Simulation summary

According to vdW-DF-cx, Fe<sub>4</sub>O<sub>5</sub> (space group Cmcm, no. 63) (remark: in its own antiferromagnetic order) has a magnetic moment of 0.00 μB per atom.

In the lab, Sr2CuO2Cl2 (I4/mmm) shows an ordered moment of 0.34 μB (K2NiF4 type, single crystal, for Cu, 10 K, neutron diffraction). At the HSE06+D3 level, Sr2CuO2Cl2 (space group I4/mmm) shows a Cu spin moment of 0.67 μB.

According to revPBE+D3, tarapacaite (CrK<sub>2</sub>O<sub>4</sub>) has a highest Γ phonon frequency (with NAC) of 955 cm⁻¹.

In the lab, CGeV2 (P63/mmc) shows a bulk modulus of 165 GPa (MAX phase). At the r²SCAN+rVV10 level, CGeV<sub>2</sub> MAX phase shows a bulk modulus B<sub>0</sub> of 202 GPa.

In experiments on TbMnO3 (Pnma), the volume is 11.49 Å³/atom (diffraction). At the optB88-vdW level, TbMnO3 (space group Pnma) shows a volume per atom of 11.4 Å³ per atom.

At the MS2 level, CsSe<sub>3</sub>YZn (space group Cmcm, no. 63) shows a formation energy from the elements of -1.51 eV/atom.

As measured, Al3F14Na5 (P4/mnc) has a formation enthalpy of -7580 kJ/mol, or -3.57 eV/atom (298 K, thermochemical tables). According to vdW-DF3-opt2, chiolite Al<sub>3</sub>F<sub>14</sub>Na<sub>5</sub> has a formation energy from the elements of -3.39 eV/atom.

At the LAK level, marcasite-type FeSe<sub>2</sub> (space group Pnnm, no. 58) shows an isotropic shear modulus of 34.6 GPa, a Young's modulus (isotropic average) of 86.8 GPa, a ν (polycrystalline) of 0.253, a C<sub>11</sub> of 137 GPa, a C<sub>12</sub> of 39.2 GPa and a C<sub>13</sub> of 32.7 GPa.

As measured, AlC2Ti3 (P63/mmc) has a Debye temperature of 758 K (312 MAX phase, from elastic constants). According to r²SCAN0, alpha-AlC<sub>2</sub>Ti<sub>3</sub> has a T<sub>D</sub> of 848 K.

When LuCo3 (R-3m) is measured, a = 4.955, c = 24.101 Å (PuNi3 type, X-ray diffraction). According to revPBE, LuCo3 (space group R-3m) has a lattice parameter a of 4.974 Å and a lattice constant c of 24.195 Å.

Experimentally, B2Y (P6/mmm) has a volume of 11.98 Å³/atom (diffraction). At the revPBE level, AlB2-type B<sub>2</sub>Y shows a volume per atom of 12.3 Å³ per atom.

As measured, Ni2O4Si (Fd-3m) has a shear modulus of 106 GPa (spinel, single crystal, 298 K), a C11 of 366 GPa (spinel, single crystal, 298 K) and a C12 of 155 GPa (single crystal, 293 K, Brillouin spectroscopy). As measured, Ni2O4Si (olivine, Pnma) has a Poisson's ratio of 0.29 (single crystal, 298 K, Hill average of single-crystal constants, Brillouin scattering). At the BLYP level, Ni<sub>2</sub>O<sub>4</sub>Si spinel shows an isotropic shear modulus of 85.1 GPa, a Young's modulus (isotropic average) of 221 GPa, a ν (polycrystalline) of 0.299, a C<sub>11</sub> of 294 GPa, a C<sub>12</sub> of 127 GPa and a C<sub>13</sub> of 127 GPa.

According to r²SCAN+rVV10, As<sub>2</sub>Fe<sub>2</sub>Sr (space group I4/mmm, no. 139) has a cohesive energy (E<sub>c</sub>) of 4.23 eV/atom.

At the GGA-PBE level, rutile O<sub>2</sub>Sn (remark: the highest polar mode's) shows a transverse optical phonon frequency at the Γ point of 548 cm⁻¹.

In the lab, CuInS2 (I-42d) shows a volume of 21.20 Å³/atom (diffraction). At the r²SCAN level, chalcopyrite CuInS<sub>2</sub> shows a volume per atom of 21.2 Å³ per atom.

In the lab, Nb2SnC (P63/mmc) shows a bulk modulus of 180 GPa (MAX phase). At the optB88-vdW level, Nb2SnC MAX phase (space group P63/mmc) shows a bulk modulus B<sub>0</sub> of 162 GPa.

Measurements on UN (Fm-3m) find a = 4.89 Å (rocksalt, 300 K). According to RPBE, UN (space group Fm-3m) has a lattice parameter a of 4.897 Å.

In the lab, InAs (F-43m) shows a formation enthalpy of -58.6 kJ/mol (298 K). According to vdW-DF2, zinc-blende InAs (space group F-43m) has a formation energy from the elements of -0.24 eV/atom.

Measurements on F4Sn (I4/mmm) find a volume of 13.01 Å³/atom (diffraction). According to LDA, F<sub>4</sub>Sn (space group I4/mmm, no. 139) has a volume per atom of 12.4 Å³ per atom.

According to HSEsol, MnB4 (space group P21/c) has an isotropic shear modulus of 286 GPa, a Young's modulus (isotropic average) of 651 GPa, a ν (polycrystalline) of 0.139, a C<sub>11</sub> of 603 GPa, a C<sub>12</sub> of 84.8 GPa and a C<sub>13</sub> of 119 GPa.

At the diffusion Monte Carlo level, CdSb (space group Pbca, no. 61) (on the r2SCAN+rVV10 structure) shows a cohesive energy (E<sub>c</sub>) of 1.81 eV/atom.

According to B3LYP, SrMn2As2 (space group P-3m1) has a formation energy from the elements of -0.99 eV/atom.

In the lab, B6O (R-3m) shows a bulk modulus of 180 GPa. At the r²SCAN level, B<sub>6</sub>O (space group R-3m, no. 166) shows a bulk modulus B<sub>0</sub> of 237 GPa.

In experiments on CoAl (Pm-3m), the Young's modulus is 300 GPa. According to HSE06, B2 CoAl (space group Pm-3m) has an isotropic shear modulus of 125 GPa, a Young's modulus (isotropic average) of 277 GPa, a ν (polycrystalline) of 0.105, a C<sub>11</sub> of 251 GPa, a C<sub>12</sub> of 49.6 GPa and a C<sub>13</sub> of 49.6 GPa.